Computed values

| Formula | Space group | Case | Theory | Remark | Result | measured |
|---|---|---|---|---|---|---|
| GdScO3 | P3m1 | - | rSCAN | doubtful: it includes the strain energy of another functional's geometry | ΔHf -3.72 eV per atom | - |
| NaO3Cl | P21/m, No. 11 | - | DFT-PBEsol | - | Voigt–Reuss–Hill shear modulus 6.82 GPa; VRH-averaged elastic modulus E 18.72 GPa; νH 0.373; longitudinal sound speed in the polycrystalline material 3.647 km s⁻¹; isotropic aggregate VS 1.639 km s⁻¹ | NaO3Cl (cubic, P213): shear modulus = 13.56 GPa (298 K, Hill average of single-crystal constants, resonance), Poisson's ratio = 0.277 (298 K, Hill average of single-crystal constants, resonance), longitudinal speed of sound = 4.209 km/s (298 K, Hill average of single-crystal constants, resonance), transverse speed of sound = 2.358 km/s (298 K, Hill average of single-crystal constants, ultrasonic pulse) |
| orthorhombic Ca2Si | Pnma | -3% uniaxial strain along [010], other dimensions held | LDA (VWN) | doubtful: the gap is so narrow that the bands may be inverted | me* 0.16 m_e | - |
| Hf2BiKO6 | Amm2, No. 38 | (100)-plane biaxial strain: -0.75% | DFT-PBEsol | - | me* 1.04 m_e | - |
| PdPtSi | P-43m, No. 215 | - | PET-OMat-S (machine-learned potential) | - | cell volume per atom 15.7 Å3/atom | - |
| Fe5Co4Pd | P4/mmm | +1% biaxial strain in the (001) plane | DFT-PBE | - | maximum atom-resolved spin moment 2.898 μB; E_strain 1.169 meV per atom; average in-plane stress (tensile positive) 1.597 GPa | - |
| HgZn2SeTe2 | P3m1 | at 2 GPa | Stillinger-Weber (force field) | without LO-TO splitting | highest-frequency Γ mode without LO–TO splitting 313 cm⁻¹ | - |
| Pb2TeSeO6 | Pm | on the lattice of Ba2TeSeO6 | PBE0@PBE | - | calculated lowest direct bandgap 4.338 eV | - |
| PdMn3N | P-4m2, No. 115 | lattice parameters set to Mn3AgN values | DFT-PBEsol | - | near-Fermi-level density of states (DOS, window half-width ≈ 0.4 eV) 0.700 states/eV per atom; maximum atom-resolved spin moment 3.268 μB | - |
| PbZrO3 | Amm2 | - | SevenNet-0 (machine-learned potential) | - | energy difference ΔE with respect to the Pm-3m phase -51.10 meV per atom | - |
| VNb4C2N3 | P-6m2, No. 187 | uniaxial ε_[11-20] = -2.25%, ε⊥ = 0 | PET-MAD-S 1.6 (machine-learned potential) | - | E_strain 8.540 meV per atom; tension-positive uniaxial stress -11.69 GPa | - |
| orthorhombic Ba2SiO4 | Pnma | - | DFT (LDA) | - | calculated lowest direct bandgap 4.837 eV | - |
| ZnGeN2 | R3m, No. 160 | sheared by +2.25% between the [11-20] and [1-100] axes | mBJ | doubtful: the gap is so narrow that the bands may be crossed or inverted | calculated lowest direct bandgap 0.046 eV | unstrained ZnGeN2 (orthorhombic, Pna21): band gap = 3.3 eV |
| PdPtFe2 | I4/mmm, No. 139 | - | PET-OMat-S (machine-learned potential) | - | ΔHf -0.16 eV per atom | - |
| SrCaTi2O6 | I-42m | -3.6% biaxial strain in the (001) plane | DFT-PBEsol | - | lowest zone-centre optic mode frequency (negative when imaginary) -132.0 cm⁻¹; average high-frequency dielectric constant 6.292; mean long-wavelength refractive index 2.508; birefringence Δn (ne − no) -0.056 | - |
| TaN | P63mc, No. 186 | - | DFT-PBE | - | cell volume per atom 13.1 Å3/atom | TaN (P6/mmm): volume = 11.31 Å³/atom (diffraction) |
| ordered Zr0.25Ti0.75Si | Pmmm, No. 47 | - | DFT-r2SCAN | - | ΔHf -0.52 eV per atom | - |
| B3 AlP | - | - | AM05 | - | cell volume per atom 20.7 Å3/atom | - |
| ZrSi7C8 | R3m, No. 160 | - | SevenNet-l3i5 (machine-learned potential) | - | ΔHf -0.16 eV per atom | - |
| ordered AlP0.2As0.8 | R3m, No. 160 | - | DFT-PBEsol | - | harmonic mean of the directional hole effective masses 0.273 m_e | - |
| PdP2 | C2/c, No. 15 | - | DFT-r2SCAN | - | calculated bandgap energy 0.56 eV | band gap = 0.65 eV |
| monoclinic HfO2 | - | under 3 GPa | WC | - | calculated lowest direct bandgap 4.087 eV | HfO2 (monoclinic, P21/c) at ambient pressure: smallest direct gap = 5.61 eV (powder, 300 K, diffuse reflectance) |
| Mg2ScPO2 | I4/mmm | at 4 GPa | PW91 | - | cell volume per atom 13.3 Å3/atom | - |
| GaBNP | P-6m2, No. 187 | - | rSCAN | - | near-Fermi-level density of states (DOS, window half-width ≈ 0.2 eV) 0.238 states/eV per atom | - |